When a (11-20)-oriented rhombohedral ordered Cd0.2Hg0.4Zn0.4Se surface [R3m, no. 160] (film 6.3 angstroms in thickness) is calculated with DFT-PBEsol, the VBM depth below vacuum is 5.52 eV. When the (110) surface of SrV2O6 [C2/m] (10.0 Å film) is calculated with DFT-PBEsol (remark: doubtful: this method may have relaxed the cell to another structure than the given one), the VBM depth below vacuum is 6.53 eV. When the neutral point defect S_Mo in a sheet of ordered W0.5Mo0.5S2 (supercell of 24 atoms) is calculated with DFT (r2SCAN), the VBM depth below vacuum is 5.43 eV. When a (100)-oriented monoclinic Cs2PbBr4 surface [C2/m, no. 12] (film 6.2 angstroms in thickness) is calculated with DFT (LDA), the VBM depth below vacuum is 5.28 eV. When a (001)-oriented tetragonal BeP2 surface [P4_12_12, no. 92] (film 12.7 angstroms in thickness) is calculated with DFT-PBEsol, the VBM depth below vacuum is 5.43 eV. When the (100) surface of MgZn3O4 [I4/mmm] (8.5 Å film) is calculated with hybrid DFT (HSE06), the VBM depth below vacuum is 5.64 eV. When a (11-20)-oriented rhombohedral Sr2CuO2Br surface [R-3m, no. 166] (film 8.0 angstroms in thickness) is calculated with DFT-PBEsol, the VBM depth below vacuum is 3.24 eV. When an atomically thin sheet of monoclinic ordered MoSe0.5Te1.5 [P2/m, no. 10] (2-layer slab) is calculated with MS-PBEl, the VBM depth below vacuum is 5.05 eV. We ran DFT (LDA) on a (100)-oriented orthorhombic MgZn2Se2Te surface [Imm2, no. 44] (film 6.2 angstroms in thickness) and found that its VBM depth below vacuum is 5.87 eV. When the (010) surface of La2MnNiO6 [P21/c] (5.4 Å film) is calculated with HSEsol, the VBM depth below vacuum is 6.21 eV. When a (100)-oriented tetragonal Sr2IrNiO6 surface [I4/m, no. 87] (film 5.5 angstroms in thickness) is calculated with hybrid DFT (HSE06), the VBM depth below vacuum is 5.52 eV. When a (001)-oriented LiTiSi2O6 clinopyroxene surface [C2/c, no. 15] (film 7.4 angstroms in thickness) is calculated with DFT (r2SCAN), the VBM depth below vacuum is 4.66 eV. We ran HISS on a (11-20)-oriented rhombohedral ordered Sc0.2In0.6Ga0.2N surface [R3m, no. 160] (film 5.2 angstroms in thickness) and found that its VBM depth below vacuum is 5.65 eV. When an atomically thin sheet of trigonal AgGaP2Se6 [P-31c, no. 163] (2-layer slab) is calculated with r²SCAN+D3(BJ), the VBM depth below vacuum is 5.60 eV. We ran DFT (r2SCAN) on a (100)-oriented tetragonal CuIn2AsTe2 surface [I-4m2, no. 119] (film 8.7 angstroms in thickness) and found that its VBM depth below vacuum is 4.41 eV. We ran r²SCAN+rVV10 on a sheet of 2H-WS2 [P63/mmc] (2 layers) and found that its VBM depth below vacuum is 5.50 eV. When WS2 (R3m) is measured, the ionisation energy is 5.74 eV (film, 1 layer).